{"compound": "BaZn", "space_group": "P4/mmm", "method": "HSE06", "density of states within about 0.4 eV of the Fermi level [states/eV per atom]": 0.718}
{"compound": "La3Ni4Y", "space_group": "Cm", "method": "LAK", "remark": "doubtful: it includes the strain energy of another functional's geometry", "formation energy [eV/atom]": -0.2}
{"compound": "chalcopyrite cadmium tin phosphide", "space_group": "I-42d", "system": "shear strain of +6.75% between the [001] and [100] directions", "method": "MACE-MPA-0 (machine-learned potential)", "energy relative to the unstrained cell [meV/atom]": 10.29, "shear stress [GPa]": 1.866}
{"compound": "La3PS2", "space_group": "Immm", "method": "SevenNet-l3i5 (machine-learned potential)", "shear modulus (Hill average) [GPa]": 34.60, "Young's modulus (Hill average) [GPa]": 89.55, "Poisson's ratio (Hill average)": 0.294, "longitudinal speed of sound in a polycrystal [km/s]": 4.685, "transverse speed of sound in a polycrystal [km/s]": 2.531, "elastic Debye temperature [K]": 283.1}
{"compound": "Cd2HgZn2Se5", "space_group": "R3m", "method": "HSE06", "volume [Å³/atom]": 27}
{"compound": "In2BP3", "space_group": "I-4m2", "method": "AM05", "formation energy [eV/atom]": 0.1}
{"compound": "IrLaRh", "space_group": "Imma", "method": "PBEsol+DMFT", "largest lasting moment of a d shell in the paramagnet [μB]": 0.051, "largest instantaneous moment of a d shell [μB]": 1.247, "mass enhancement of the quasiparticles": 1.052}
{"compound": "rubidium hexachlorotitanate (Rb2TiCl6)", "space_group": "R-3", "system": "at the lattice parameters of Rb2ZrCl6", "method": "HSE06", "calculated band gap [eV]": 3.6}
{"compound": "monoclinic gallium(III) sulfide", "experimental value": "volume = 21.34 Å³/atom (294 K, diffraction)", "method": "LDA", "volume [Å³/atom]": 20}
{"compound": "Al3FeMn2", "space_group": "P4/mmm", "system": "shear strain of +4.5% between the [001] and [110] directions", "method": "PBEsol", "net magnetic moment [μB/atom]": 0.7}
{"compound": "AlV", "space_group": "Cmmm", "method": "PET-OMAD-S (machine-learned potential)", "remark": "doubtful: it relaxed to a cell whose proportions differ from the given one's by over 8%", "volume [Å³/atom]": 14}
{"compound": "germanium disulfide (GeS2)", "space_group": "P3_121", "system": "under biaxial strain of -1.5% in the (0001) plane", "experimental value": "unstrained GeS2 (I-42d): volume = 22.88 Å³/atom (diffraction)", "method": "optB88-vdW", "volume [Å³/atom]": 23}
{"compound": "Heusler TiCo2Al", "space_group": "Fm-3m", "experimental value": "ordered moment = 0.35 μB (for Co)", "method": "TASK", "remark": "doubtful", "density of states within about 0.2 eV of the Fermi level [states/eV per atom]": 0.275, "mean Fermi velocity [10⁵ m/s]": 5.036, "spin polarisation near the Fermi level [%]": 81.43, "largest spin moment on one atom [μB]": 0.953}
{"compound": "C3NbTaW2", "space_group": "R3m", "method": "r²SCAN", "formation energy [eV/atom]": -0.3}
{"compound": "cristobalite-type NOP", "space_group": "I2_12_12_1", "system": "under biaxial strain of -1% in the (010) plane", "method": "PET-MAD-S 1.6 (machine-learned potential)", "energy relative to the unstrained cell [meV/atom]": 1.382, "mean in-plane stress, positive in tension [GPa]": -1.888}
{"compound": "AgAl2NaS4", "space_group": "I-4", "system": "+2% (001) biaxial strain, out-of-plane dimension fixed", "method": "HISS", "lowest optical phonon at the zone centre (negative if imaginary) [cm⁻¹]": 60.94}
{"compound": "Rb2PdOSe", "space_group": "Imm2", "method": "LDA", "mean electron effective mass [m_e]": 0.90}
{"compound": "Cu2Lu2STe3", "space_group": "C2", "method": "r²SCAN", "volume [Å³/atom]": 25}
{"compound": "Pt2AgS3", "space_group": "P-3m1", "method": "r²SCAN", "hole mass (harmonic mean over directions) [m_e]": 0.628, "highest zone-centre vibration of the computed cell [cm⁻¹]": 357.7}
{"compound": "Cs2KNb2O8Y", "space_group": "P3m1", "method": "r²SCAN", "static dielectric constant": 11}
{"compound": "Au2Bi2CsK3", "space_group": "Pm", "method": "mBEEF", "volume [Å³/atom]": 39}
{"compound": "InNaSe2", "space_group": "P-3m1", "system": "under biaxial strain of -2% in the (0001) plane", "method": "PBEsol", "remark": "doubtful", "mean electronic relative permittivity": 7.663, "long-wavelength refractive index (mean over directions)": 2.768}
{"compound": "Br4K2Pb", "space_group": "C2/m", "method": "rev-vdW-DF2", "remark": "doubtful: it relaxed to a cell whose proportions differ from the given one's by over 8%", "volume [Å³/atom]": 36}
{"compound": "Ba2ZnSi", "space_group": "Amm2", "method": "PBEsol", "remark": "doubtful", "electron-phonon coupling constant λ": 0.436, "electrons' mean free path at 300 K [nm]": 2.511}